* Ag3PS4 (space group P-43m): GGA-PBEsol mean atomic volume 20.9 A^3/atom [experiment: Ag3PS4 (Pmn21): volume 21.32 Å³/atom (diffraction)]
* tetragonal MnFe2Pt (space group No. 139): OFR2 (remark: not the ground state; doubtful: it includes the strain energy of another functional's geometry) formation energy from the elements -0.06 eV/atom